Calculated properties

PBEsol gives La2Y2Pt2O (space group I4/mmm) a compression modulus of 97 GPa.
HSE06 predicts that monoclinic Sr2ZnCd3Ga2Si2 (space group C2) has a density of electronic states g(E) within roughly 0.2 eV on either side of the Fermi level of 0.204 states/eV per atom.
GFN1-xTB (tight binding) gives Ga6NP2As3 (space group P3m1) (remark: without LO-TO splitting) a highest-frequency Γ mode without LO–TO splitting of 443 cm-1.
RPA@r2SCAN predicts that rhombohedral TiV2C2 (space group R-3m) has a formation energy of -0.7 eV per atom.
r2SCAN predicts that monoclinic Sr6Se3TeS2 (space group C2/m) has a cell volume per atom of 31 Å³ per atom.
LDA gives orthorhombic Ti2Ga (space group Immm) a density of electronic states g(E) within roughly 0.2 eV on either side of the Fermi level of 0.760 states/eV per atom and an average vF of 2.639 10⁵ m/s.
TASK gives tetragonal Au2ZnGeTe4 (space group I-42m) a density of electronic states g(E) within roughly 0.2 eV on either side of the Fermi level of 0.076 states/eV per atom.
PET-OMat-S (machine-learned potential) gives tetragonal Rb2CaMgBi2 (space group P-4m2) a formation energy of -0.6 eV per atom.
PET-OMAD-S (machine-learned potential) predicts that orthorhombic CuSi2P3 (space group Imm2) (at 6 GPa) has a direction-averaged lattice contribution to the thermal conductivity at room temperature of 22.75 W/(m K) and a mean phonon thermal conductivity κph at room temperature, excluding phonon-isotope scattering of 23.07 W/(m K).
MACE-MPA-0 (machine-learned potential) gives MoZr2TiN4 (space group Cmmm) a compression modulus of 267 GPa.
LAK predicts that tetragonal Fr5HF4 (space group I4/m) (remark: doubtful: it includes the strain energy of another functional's geometry) has a formation energy of -2.3 eV per atom.
MACE-MPA-0 (machine-learned potential) predicts that tetragonal La2NbAsO8 (space group I-4m2) (+1% biaxial strain parallel to (100)) has a ΔE vs. the undeformed cell of 2.450 meV/atom and an average in-plane stress (tensile positive) of 2.362 GPa.
HSE06 predicts that trigonal C2GeSi9 (space group P3m1) has a cell volume per atom of 17 Å³ per atom.
r2SCAN predicts that In2WO6 (space group P-31m) has a formation energy of -2.0 eV per atom.
MACE-MPA-0 (machine-learned potential) predicts that A15 V3Au (remark: without LO-TO splitting) has a highest-frequency Γ mode without LO–TO splitting of 206 cm-1.
MACE-MPA-0 (machine-learned potential) gives tetragonal BaFe2C2 (space group I4/mmm) (-1.5% biaxial strain parallel to (001)) a ΔE vs. the undeformed cell of 5.867 meV/atom and an average in-plane stress (tensile positive) of -4.362 GPa.
r2SCAN gives monoclinic SnPt3O8 (space group C2/m) an average electron effective mass of 1.38 m_e.
r2SCAN predicts that monoclinic Ta2SiGe3 (space group Cm) has an electron-phonon coupling strength λ of 0.287 and an electron mean free path λ (300 K) of 13.44 nm.
Experimentally, MoSe2 (P63/mmc) has a thermal conductivity of 2.5 W/(m K) (along c, 295 K, time-domain thermoreflectance). rVV10 gives 3R-MoSe2 (remark: doubtful) a c-axis lattice thermal conductivity at room temperature of 3.195 W/(m K).
HISS predicts that VMn2 (space group I4/mmm) has a calculated VBM–CBM gap of 0.0 eV.
PBEsol predicts that trigonal BaMgAu2Al2 (space group P-3m1) (remark: doubtful) has a bare c-axis plasma frequency ωp,c of 1.173 eV and a ρλ along the c-axis of 219.7 10⁻¹⁶ Ω m².
LAK gives monoclinic Al2SnGeSe3S (space group Cm) (remark: doubtful: it relaxed to a cell whose proportions differ from the given one's by over 8%) a calculated VBM–CBM gap of 0.0 eV.
HSE06 predicts that orthorhombic Sc3In2YN6 (space group Amm2) has a formation energy of -1.2 eV per atom.
PBEsol gives rhombohedral BaInCu2 (space group R3m) a C13 of 29.42 GPa, a C33 of 69.56 GPa, a C44 of 6.07 GPa, a ħω_p (directional average) of 4.489 eV, a basal-plane Drude plasma energy ħω_p of 5.209 eV and a bare c-axis plasma frequency ωp,c of 2.486 eV.
r2SCAN predicts that cubic Cs2KLaI6 (space group Fm-3m) has a maximum zone-centre phonon frequency ω_max of the modelled cell of 147.4 cm-1.
PBEsol gives rhombohedral InAgSSe (space group R-3m) (constrained to the YAgSSe lattice) (remark: without LO-TO splitting) a highest-frequency Γ mode without LO–TO splitting of 230 cm-1.
HSE06 gives monoclinic ZrNbSi2 (space group P2_1/m) a lowest zone-center optical phonon frequency (negative if imaginary) of 141.1 cm-1.
MACE-MPA-0 (machine-learned potential) gives hexagonal ZnP2 (space group P6_3/mmc) (constrained to the HgP2 lattice) (remark: doubtful: it relaxed to a cell whose proportions differ from the given one's by over 8%; without LO-TO splitting) a highest-frequency Γ mode without LO–TO splitting of 406 cm-1.
PBEsol gives monoclinic LiAlSe2O8 (space group C2/m) a shear sound speed (polycrystalline) of 2.983 km s⁻¹ and a Debye characteristic temperature from elastic data of 429.6 K.
r2SCAN+SOC gives rhombohedral Ag2SnCl6 (space group R-3) a cell volume per atom of 26 Å³ per atom.
PBEsol predicts that tetragonal WGe2 (space group I4/mmm) (+1% [110] uniaxial strain) has a lowest zone-center optical phonon frequency (negative if imaginary) of 161.3 cm-1.
r2SCAN gives tetragonal Pt3IrSi2 (space group P-4m2) a lowest zone-center optical phonon frequency (negative if imaginary) of 95.44 cm-1.